Computed values

compound	space group	system	functional	remark	result	experiment
NiOs2PdSn4Ta4	I-4	+3% biaxial (001) strain at constant perpendicular cell length	DFT-PBEsol	-	average electron effective mass 0.74 m_0	-
HfMo3N6Ti2	P3m1	-	MACE-MPA-0 (machine-learned potential)	-	K_0 324 GPa	-
ordered Mg0.8Zn0.2S	R3m	[11-20] axis strained uniaxially by -0.75%	DFT-PBEsol	-	average electron effective mass 0.23 m_0	-
Al2In2P5Sb	I-4m2	-	r2SCAN+SOC	-	V/N 24.5 A^3/atom	-
Pd2Ta	Immm	-	optB88-vdW	-	calculated band gap E_g 0.00 eV	-
CoRu4V5	P4/mmm	-1.5% (001) biaxial strain	DFT-PBEsol	-	density of states N(E) averaged over approximately E_F ± 0.2 eV 1.409 states/eV per atom; spin polarization ratio near the Fermi energy 0.65 %; largest on-site spin moment 1.168 μ_B; ΔE vs. the undeformed cell 5.902 meV atom⁻¹; avg. in-plane stress (+ = tension) -3.683 GPa	-
BiSbTe	Pnma	at the lattice parameters of BiAsTe	TPSS	-	calculated band gap E_g 0.00 eV	-
HfTiMo2Si4	Pmm2	at 1.5 GPa	DFT-r2SCAN	-	density of states N(E) averaged over approximately E_F ± 0.2 eV 0.416 states/eV per atom	-
Ir4NiRh5	P4/mmm	[001] axis strained uniaxially by -0.5%	DFT-PBEsol	-	V/N 13.4 A^3/atom	-
Cl2Rb	I4/mmm	+3% biaxial (110) strain at constant perpendicular cell length	DFT-r2SCAN	-	average electron effective mass 1.59 m_0	-
AuCNO	Pm	at the lattice parameters of AgNCO	evGW0@r2SCAN	-	calculated band gap E_g 1.04 eV	-
triuranium octoxide	Cmmm	-	CHGNet 0.3.0 (machine-learned potential)	-	V/N 15.4 A^3/atom	U3O8 (C222): volume = 15.08 Å³/atom (diffraction)
HfNW2	P4/nmm	-	DFT-HSE06	-	density of states N(E) averaged over approximately E_F ± 0.2 eV 0.380 states/eV per atom	-
C2Hf3In2Zr	P-6m2	-	BEEF-vdW	-	density of states N(E) averaged over approximately E_F ± 0.4 eV 0.308 states/eV per atom	-
Hf4SSe9Ti	P3m1	-	r2SCAN+D3(BJ)	-	V/N 24.3 A^3/atom	-
Hf4CdC2As	P-6m2	-	DFT-PBEsol	-	reflectance R at λ = 589 nm 46.64 %; index of refraction at 193 nm 2.115; optical constant k at λ = 193 nm 2.111	-
AsB3Ga4N6	R3m	-	PET-OMat-S (machine-learned potential)	-	lowest zone-centre optic mode frequency (negative when imaginary) 30.95 1/cm	-
CdTiO3	Pna21	-	MACE-MPA-0 (machine-learned potential)	-	formation enthalpy -2.38 eV atom⁻¹	CdTiO3 (R-3): formation enthalpy = -2.551 eV/atom (298 K, Barin's thermochemical tables)
ordered Al0.5Ga0.5	R-3m	-0.5% (0001) biaxial strain	DFT-PBEsol	doubtful: the k-mesh, or the interpolation on it, may be too coarse; without LO-TO splitting	highest-frequency Γ mode without LO–TO splitting 262 1/cm	-
K2CuAuCl6	I4/mmm	+1.5% biaxial strain in the (001) plane	DFT-r2SCAN	-	calculated minimum vertical band gap 0.354 eV	-
Na2NiO2	Immm	-0.5% biaxial strain in the (100) plane	DFT-r2SCAN	-	hole effective mass (harmonic mean over directions) 3.451 m_0; ΔE vs. the undeformed cell 0.354 meV atom⁻¹; avg. in-plane stress (+ = tension) -0.927 GPa	-
UO2F2	R-3m	-	DFT (LDA)	-	V/N 14.5 A^3/atom	volume = 16.03 Å³/atom (diffraction)
Au3V	Pm-3m	-	DFT-r2SCAN	-	net spin moment 0.90 μB/atom	-
As4Mg2SiSn	I-4	-	DFT-r2SCAN	-	V/N 25.4 A^3/atom	-
ZnN6	C2	-1% biaxial strain in the (001) plane	DFT-HSE06	-	calculated band gap E_g 5.10 eV	-
RuS3Sr	Pnma	-	PBEsol+DMFT	-	max. long-lived d moment (PM state) 0.486 μ_B; max. d-shell μ_inst 1.574 μ_B; QP mass enhancement 1.296	-
CrOsRu4V6	Immm	-	PET-OMat-S (machine-learned potential)	-	formation enthalpy -0.26 eV atom⁻¹	-
Fe5NiPt4	P4/mmm	[001] axis strained uniaxially by -1.5%	PBEsol+DMFT	-	max. long-lived d moment (PM state) 2.495 μ_B; max. d-shell μ_inst 2.760 μ_B	-
AlInPSb	Pm	at the lattice parameters of AlGaPSb	DFT-HSE06	-	calculated band gap E_g 0.80 eV	-
CaLa2RhO6	R-3	-2.25% biaxial strain in the (0001) plane	DFT-PBEsol	doubtful: the average over energy may be far from the value at the Fermi level itself, and can even change the other way	density of states N(E) averaged over approximately E_F ± 0.2 eV 0.532 states/eV per atom	-
BaNdMn2O6	P4/mmm	-	DFT-PBEsol	-	V/N 11.4 A^3/atom	-
Au8In3Sn	R3m	-	r2SCAN+SOC	-	formation enthalpy -0.03 eV atom⁻¹	-